Calculated properties

At the optB88-vdW level, Zn2Be2TeSe3 (Pm) (ε_biax = +1% in the (100) plane) shows an atomic volume of 22.0 Å³ per atom.
At the PET-OMAD-S (machine-learned potential) level, La2Ge2Se (R-3m) (at 4 GPa) shows an atomic volume of 23.9 Å³ per atom.
According to PET-OMat-S (machine-learned potential), beta-Si3N4 (P63/m) has an atomic volume of 10.6 Å³ per atom. In experiments on it, the volume is 10.39 Å³/atom (150 K, diffraction).
At the DFT-HSE06 level, monoclinic Nb6C5 shows an atomic volume of 12.0 Å³ per atom. Experimentally, Nb6C5 (C2/m) has a volume of 12.00 Å³/atom (diffraction).
At the PET-OMAD-S (machine-learned potential) level, Sn3Ca2O8 (C2/m) ([010] axis strained uniaxially by -2%) shows an atomic volume of 13.7 Å³ per atom.
At the DFT-HSE06 level, AlZn2AgS4 (I-42m) shows an atomic volume of 20.6 Å³ per atom.
According to MACE-MPA-0+D3(BJ) (machine-learned potential), ZnBaO2 (P3_121) has an atomic volume of 17.2 Å³ per atom. When ZnBaO2 (P3121) is measured, the volume is 16.84 Å³/atom (diffraction).
According to r2SCAN+rVV10, ZrTe2 (R-3m) (ε_biax = +0.5% in the (0001) plane) has an atomic volume of 32.5 Å³ per atom.
At the DFT (LDA) level, Ga4PAs2Sb (R3m) shows an atomic volume of 22.9 Å³ per atom.
At the DFT (LDA) level, BaGeTe2 (R-3m) shows an atomic volume of 32.5 Å³ per atom.
According to r2SCAN+rVV10, SnNi3 (P6_3/mmc) (ε_biax = +0.8% in the (10-10) plane) has an atomic volume of 12.5 Å³ per atom. Experimentally, unstrained SnNi3 (P63/mmc) has a volume of 12.89 Å³/atom (diffraction).
According to r2SCAN+SOC, Pt2B (P63/mmc) has an atomic volume of 12.7 Å³ per atom.
At the DFT-HSE06 level, Mg4Ca2Eu3Ba3 (I4/mmm) (remark: not the ground state) shows an atomic volume of 43.0 Å³ per atom.
At the WC level, Sc2Se2Te (Immm) shows an atomic volume of 25.8 Å³ per atom.
At the HSE12s+SOC level, CrB2 (R-3m) shows an atomic volume of 7.5 Å³ per atom. As measured, CrB2 (P6/mmm) has a volume of 7.82 Å³/atom (diffraction).
At the PET-OMAD-S (machine-learned potential) level, Y2SbTe (C2/m) shows an atomic volume of 28.2 Å³ per atom.